Calculated properties

## Pb3S2Se (P-3m1, #164)
PBEsol results
incompressibility: 58 GPa

## trinickel disulfide, thin (10-11)-oriented layer, about 8 Å thick, with Cr for the outermost Ni
PBEsol results
N(E) within ~0.2 eV of EF: 0.588 states/eV per atom
spin polarisation near the Fermi level: 11.08 %
largest atomic spin magnetic moment: 3.400 μB

## tetragonal germania(100), 11.2 Å film
HSE06 results
calculated smallest valence-to-conduction band gap at the same k-point: 3.546 eV
lab value: bulk GeO2 (rutile, P42/mnm): band gap 4.68 eV (10 K, optical absorption)

## alpha-V2O5 (Pmmn), neutral V vacancy, 28-atom cell, V-rich
LDA results
remark: doubtful: it includes the strain energy of another functional's geometry
defect formation enthalpy ΔHf: 12.43 eV

## 4H-SiC (P63mc), P substituting for Si (site 1 of 2), under +1% of biaxial strain in the (0001) plane, 1 in 16
PET-OMat-S+D3(BJ) (machine-learned potential) results
substitutional energy: 0.99 eV

## GaAlInSc2N5 (Imm2, #44)
PBE results
remark: doubtful: it includes the strain energy of another functional's geometry
ΔEf: -0.86 eV atom⁻¹

## tantalum carbide, thin (110)-oriented layer, about 9 Å thick, with Hf for the outermost Ta
r2SCAN results
electron work function: 3.26 eV

## ZnCd2S3 (C2, #5)
Stillinger-Weber (force field) results
V/N: 23.1 Å^3/atom